DFT results

Task: estimate the r²SCAN result for BaSrHf₃Se₈ [Cm, No. 8] (remark: without LO-TO splitting).
Answer: highest zone-center phonon frequency 214 cm⁻¹

Q: What does r²SCAN+D3(BJ) give for SiSSe [Ima2, No. 46] (+2% (010) biaxial strain, out-of-plane dimension fixed) (remark: without LO-TO splitting)?
A: The highest zone-center phonon frequency is 577 cm⁻¹.

Q: What does PBEsol give for Ga3In2S2 [R-3m] (remark: without LO-TO splitting)?
A: The highest zone-center phonon frequency is 212 cm⁻¹.

Task: estimate the PBEsol result for Cs₂SCl₆ [Fm3̄m, No. 225] (remark: without LO-TO splitting).
Answer: highest zone-center phonon frequency 345 cm⁻¹

Task: estimate the PET-OMat-S (machine-learned potential) result for hcp Ag [P63/mmc] (+2% biaxial strain in the (11-20) plane, other dimensions held) (remark: without LO-TO splitting).
Answer: highest zone-center phonon frequency 133 cm⁻¹

Q: What does HSE06 give for SrMgAl [P4/nmm, No. 129] (remark: without LO-TO splitting)?
A: The highest zone-center phonon frequency is 242 cm⁻¹.

Task: estimate the PBEsol result for LaZn₂Al₂ [P4/mmm, No. 123] (remark: without LO-TO splitting).
Answer: highest zone-center phonon frequency 304 cm⁻¹

Q: What does PBEsol give for B₄PAsSb₂ [R3m, No. 160] (under uniaxial strain of -0.5% in the [112̄0] direction) (remark: without LO-TO splitting)?
A: The highest zone-center phonon frequency is 761 cm⁻¹.

Task: estimate the SevenNet-0 (machine-learned potential) result for Ga₄GeP₂Se [I4̄2m, No. 121] (remark: without LO-TO splitting).
Answer: highest zone-center phonon frequency 287 cm⁻¹

Task: estimate the PBEsol result for Li₅InF₈ [I4̄m2, No. 119] (remark: without LO-TO splitting).
Answer: highest zone-center phonon frequency 545 cm⁻¹

Q: What does HSE03 give for CaMgPH [R3̄m, No. 166] (remark: without LO-TO splitting)?
A: The highest zone-center phonon frequency is 1168 cm⁻¹.

Task: estimate the PET-OMat-S (machine-learned potential) result for Ti₄AsSiN₂ [P6̄m2, No. 187] (remark: without LO-TO splitting).
Answer: highest zone-center phonon frequency 545 cm⁻¹

Task: estimate the HSE06 result for Y₂PdAg [P4/mmm, No. 123] (-2% (110) biaxial strain) (remark: without LO-TO splitting).
Answer: highest zone-center phonon frequency 179 cm⁻¹

Q: What does BEEF-vdW give for cubic double perovskite barium zinc tungstate (+3.6% (110) biaxial strain) (remark: without LO-TO splitting)?
A: The highest zone-center phonon frequency is 739 cm⁻¹.
Experiment gives unstrained Ba2ZnWO6 (Fm-3m) a highest zone-centre phonon of 822 cm⁻¹ (powder, Raman).

Q: What does PBEsol give for Ge₃SeTe₂ [P3m1, No. 156] (+2.4% (0001) biaxial strain, out-of-plane dimension fixed) (remark: without LO-TO splitting)?
A: The highest zone-center phonon frequency is 173 cm⁻¹.

Q: What does HISS give for YZnPO [R-3m] (+2.25% shear strain between [1-100] and [11-20]) (remark: without LO-TO splitting)?
A: The highest zone-center phonon frequency is 489 cm⁻¹.

Task: estimate the LDA result for Ba2InPO6 [Fm-3m] (+2.25% biaxial strain in the (001) plane) (remark: without LO-TO splitting).
Answer: highest zone-center phonon frequency 737 cm⁻¹

Q: What does SevenNet-0 (machine-learned potential) give for SrCaZnGa [F4̄3m, No. 216] (remark: without LO-TO splitting)?
A: The highest zone-center phonon frequency is 139 cm⁻¹.

Task: estimate the PBEsol result for ordered In₀.₁₂₅Ga₀.₅Al₀.₃₇₅N [R3m, No. 160] (remark: without LO-TO splitting).
Answer: highest zone-center phonon frequency 800 cm⁻¹

Q: What does PBEsol give for Pb₂Ge₃C [Imm2, No. 44] (keeping the Sn₂Ge₃C lattice) (remark: without LO-TO splitting)?
A: The highest zone-center phonon frequency is 637 cm⁻¹.

Q: What does PET-OMAD-S (machine-learned potential) give for RbAlPH [P6₃mc, No. 186] (-3% (0001) biaxial strain) (remark: without LO-TO splitting)?
A: The highest zone-center phonon frequency is 1661 cm⁻¹.

Q: What does PBEsol give for V2PtSi2 [Immm] (on the lattice of V2NiSi2) (remark: without LO-TO splitting)?
A: The highest zone-center phonon frequency is 687 cm⁻¹.

Q: What does HSE06 give for L10 VIr (+5.4% shear deformation between [110] and [001]) (remark: without LO-TO splitting)?
A: The highest zone-center phonon frequency is 268 cm⁻¹.

Task: estimate the EAM (force field) result for CoAuCu [P3m1, No. 156] (remark: without LO-TO splitting).
Answer: highest zone-center phonon frequency 234 cm⁻¹